AlB2-type HfB2 (space group P6/mmm) / PBEsol / elastic constant C33: 476.6 GPa / elastic constant C44: 279.5 GPa / Poisson's ratio (Hill average): 0.134 / longitudinal speed of sound in a polycrystal: 7.315 km/s / transverse speed of sound in a polycrystal: 4.755 km/s / elastic Debye temperature: 727.2 K; vs observed: Poisson's ratio 0.12 (polycrystal), Debye temperature 499 K (calorimetric, low-temperature heat capacity)
orthorhombic AlB2N3 (space group Imm2), shear strain of +0.75% between the [010] and [001] directions / HSE06@PBE / calculated band gap: 4.44 eV
L12 NiFe3, uniaxial [001] strain of +1% / PBEsol / net magnetic moment: 1.52 μB/atom
cubic PbGe (space group F-43m) / revPBE / density of states within about 0.2 eV of the Fermi level: 0.195 states/eV per atom / mean Fermi velocity: 7.648 10⁵ m/s
LiNbO3-type magnesium metasilicate / PBE / calculated smallest direct gap: 5.574 eV; vs observed: MgSiO3 (enstatite, Pbca): band gap 8.8 eV (300 K, normal-incidence specular reflectance)
hexagonal VWS4 (space group P-6m2) / PBE+D3(BJ) / density of states within about 0.2 eV of the Fermi level: 0.303 states/eV per atom / spin polarisation near the Fermi level: -38.22 % / largest spin moment on one atom: 0.708 μB
bcc tantalum, uniaxial [110] strain of +1.6% / PBE / volume: 18.4 Å³/atom; vs observed: unstrained Ta (Im-3m): volume 18.06 Å³/atom (diffraction)
half-Heusler NiHfSi / r2SCAN / mean electron effective mass: 0.66 m_e
monoclinic ordered Ge0.5Sn0.25Si0.25O2 (space group Pm), +1% equibiaxial strain in (001) / PBEsol / lattice constant a: 4.491 Å / lattice constant b: 2.955 Å / lattice constant c: 8.861 Å / density: 5.933 g/cm³ / mean distance to the nearest neighbour: 1.876 Å / shortest distance from Ge to its first shell of neighbours: 1.904 Å
monoclinic ordered WS1.2Se0.8 (space group Cm), -0.8% equibiaxial strain in (001) / GFN1-xTB (tight binding) / hole mass (harmonic mean over directions): 0.637 m_e / energy relative to the unstrained cell: 0.940 meV/atom / mean in-plane stress, positive in tension: -1.090 GPa
trigonal GeSiCSn (space group P3m1), uniaxial ε_[11-20] = -2.4%, ε_⊥ = 0 / PBE / mean distance to the nearest neighbour: 2.105 Å / shortest distance from C to its first shell of neighbours: 1.913 Å / longest distance from C to its first shell of neighbours: 1.913 Å
orthorhombic Hf2CaO5 (space group Cmcm) / HSE06 / calculated smallest direct gap: 6.461 eV
hexagonal Fe6HfSi6 (space group P6/mmm) / PBE (remark: not the ground state) / calculated band gap: 0.00 eV
rhombohedral Cu2Br3 (space group R-3c) / PET-OMat-S (machine-learned potential) / formation energy: -0.38 eV/atom
orthorhombic Mo2WTaSe8 (space group Pmm2) / PBE+D3(BJ) / formation energy: -0.67 eV/atom
tetragonal NiK2O2 (space group I4/mmm), -3% equibiaxial strain in (001) / PBEsol / net magnetic moment: 0.40 μB/atom